DFT results

## Ba2ErPO6 (space group Fm-3m)
r2SCAN results
mean atomic volume: 13 A^3/atom

## SrMgZnAgSi2 (space group Cm)
PBEsol results
mean atomic volume: 20 A^3/atom

## La3O2S (space group P-3m1)
PBEsol results
mean atomic volume: 19 A^3/atom

## 4H-zinc(II) sulfide, uniaxial [0001] strain of +1%
Stillinger-Weber (force field) results
mean atomic volume: 20 A^3/atom
measured: unstrained ZnS (4-layer polytype, P63mc): volume 19.81 Å³/atom (diffraction)